First-principles data

1. O2 Se1 in C2/c, No. 15: rev-vdW-DF2 average volume per atom 16 Å³/atom [expt.: O2 Se1 (P42/mbc): volume 14.58 Å³/atom (139 K, diffraction)]
2. TiAlC2 in P4/mmm: revTPSS average volume per atom 10 Å³/atom
3. IrAg2CuAl4 in P3m1: HSE06 average volume per atom 16 Å³/atom
4. Al5 As2 P2 Sb1 in R3m, No. 160, at p = 3 GPa: PBE0 average volume per atom 22 Å³/atom
5. C2 Si1 Ti1 in P4̄m2, No. 115, uniaxial [110] strain of -1.5%: PET-MAD-S 1.6 (machine-learned potential) average volume per atom 12 Å³/atom
6. gray Se, uniaxial [11̄00] strain of +0.75%: MACE-MPA-0+D3(BJ) (machine-learned potential) average volume per atom 29 Å³/atom [expt.: unstrained Se (P3121): volume 26.10 Å³/atom (diffraction)]
7. Cd1 Cu2 Mg3 in P4/mmm, No. 123: PET-OMAD-S (machine-learned potential) average volume per atom 17 Å³/atom
8. Pb2Ge7Si in Cm: HSE06 average volume per atom 26 Å³/atom
9. KGdTe2 in R-3m, -0.8% uniaxial strain along [0001]: PBEsol average volume per atom 35 Å³/atom [expt.: unstrained KGdTe2 (R-3m): volume 35.66 Å³/atom (diffraction)]
10. MgIn2Se4 in I-42m, +0.8% biaxial strain in the (110) plane: HISS average volume per atom 29 Å³/atom
11. o-MAX TiMo₂AlC₂: optPBE-vdW average volume per atom 12 Å³/atom
12. Al1 Cu1 La1 Zn2 in Imm2, No. 44: r2SCAN average volume per atom 19 Å³/atom
13. Hf4 Mg3 Zr2 in P1̄, No. 2: PET-OMAD-S (machine-learned potential) average volume per atom 22 Å³/atom
14. Ta2PdAuAl2 in C2/m: r2SCAN+rVV10 average volume per atom 16 Å³/atom
15. In2 Na2 Se3 Te1 in C2, No. 5: PBEsol average volume per atom 32 Å³/atom
16. MgZn5S3Se3 in P3m1, +2.4% biaxial strain in the (0001) plane: OFR2 average volume per atom 22 Å³/atom
17. Ti3VC2Si2 in Pm: HSE06 average volume per atom 12 Å³/atom
18. O3 Sr1 in Aea2, No. 41, at p = 15 GPa: PBEsol average volume per atom 12 Å³/atom
19. Na2Mg2AsSb in P4mm: r2SCAN average volume per atom 25 Å³/atom
20. Mg2 Mo1 O8 Sc2 W1 in C2/m, No. 12: PBEsol (remark: not the ground state) average volume per atom 11 Å³/atom
21. VGaRu2 in P4/mmm: r2SCAN average volume per atom 13 Å³/atom
22. LaCrSi2 in Cmcm: HSE12s (remark: not the ground state; doubtful) average volume per atom 21 Å³/atom
23. BiRhBr6 in C2: r2SCAN+D3(BJ) average volume per atom 31 Å³/atom
24. Pd3B in P6322: SCAN average volume per atom 13 Å³/atom [expt.: Pd3B (Pnma): volume 12.49 Å³/atom (diffraction)]